C4H12BN (P-1): calculated and measured properties

Volume
- measured: 7.75 Å³/atom (173 K, diffraction)
- calculated, r2SCAN+rVV10: 7.17 Å³/atom